DFT results

cubic double perovskite Sr2AlNbO6 / r2SCAN+rVV10 / ΔHf -3.37 eV per atom
orthorhombic KPtSn2 in Cmcm / r2SCAN / ΔHf -0.48 eV per atom
orthorhombic Os2Ge in Pnma / r2SCAN / ΔHf 0.33 eV per atom
tetragonal ScMoGe in I4/mmm / r2SCAN / ΔHf -0.57 eV per atom
ZnAl in R-3m / r2SCAN / ΔHf 0.02 eV per atom
monoclinic Cu3PO4 in C2/m, without spin polarization / r2SCANh / ΔHf -1.32 eV per atom
rhombohedral GeAs2Te4 in R-3m / r2SCAN+rVV10 / ΔHf 0.00 eV per atom
triclinic Au(SeO3)Br in P-1 / r2SCAN+rVV10 / ΔHf -0.49 eV per atom
cubic Zr8C7 in Fm-3m / r2SCAN / ΔHf -0.96 eV per atom
tetragonal AgIn3Sb2Te2 in P-4m2 / r2SCAN+rVV10 / ΔHf -0.26 eV per atom
monoclinic Sc4SeS5 in Cm / r2SCAN / ΔHf -2.09 eV per atom
AgIn5Te8 in P-42m / r2SCAN+rVV10 / ΔHf -0.40 eV per atom [measured: formation enthalpy = -507 kJ/mol (at 298 K, by electromotive force measurements)]
orthorhombic CuPS in Pnma / HSE06 / ΔHf -0.31 eV per atom
orthorhombic Gd2Ni2Al in Immm / r2SCAN+rVV10 / ΔHf -0.46 eV per atom
orthorhombic Lu2NiIn2Sn4 in Cmmm / PBEsol / ΔHf -0.41 eV per atom
trigonal FeAs2O6 in P-31m / r2SCAN / ΔHf -1.35 eV per atom
RbSnBr3 in Pnma / r2SCAN+rVV10 / ΔHf -1.33 eV per atom
BaVTeO6 in P-31c / r2SCAN / ΔHf -2.23 eV per atom
orthorhombic LaRh2Ge in Cmcm / r2SCAN / ΔHf -0.93 eV per atom
tetragonal NaAg4F5 in I4/m / r2SCAN+rVV10 / ΔHf -1.52 eV per atom
cubic LiAu7 in Fm-3m / r2SCAN / ΔHf -0.17 eV per atom
orthorhombic Mg2GaPN4 in Pmn21 / r2SCAN / ΔHf -0.97 eV per atom
orthorhombic Ba2La2Se5 in Pnma / r2SCAN / ΔHf -2.33 eV per atom
rhombohedral Zr8C4O3 in R-3m / r2SCAN / ΔHf -1.75 eV per atom
monoclinic Sr4Cu2O7 in C2/m / r2SCAN+U / ΔHf -2.21 eV per atom
monoclinic Ti5Te in C2/m / PBEsol / ΔHf -0.24 eV per atom
LaMg6Zn4 in P-6m2 / r2SCAN / ΔHf -0.19 eV per atom
triclinic Sc4Zr3O12 in P-1 / r2SCAN+rVV10 / ΔHf -3.84 eV per atom
monoclinic CaIrO4 in P21 / r2SCAN / ΔHf -1.59 eV per atom
trigonal BiCu18Sc17O36 in P-3m1 / r2SCANh / ΔHf -2.53 eV per atom
monoclinic BiO2 in C2/c, without spin polarization / r2SCAN / ΔHf -1.09 eV per atom
iridarsenite (IrAs2) in P21/c / r2SCAN+rVV10 / ΔHf -0.56 eV per atom